First-principles data

| Crystal | Symmetry | Method | Volume [Å³/atom] | experiment |
|---|---|---|---|---|
| dibarium stannate | I4/mmm | WC | 16.5 | volume = 16.17 Å³/atom (diffraction) |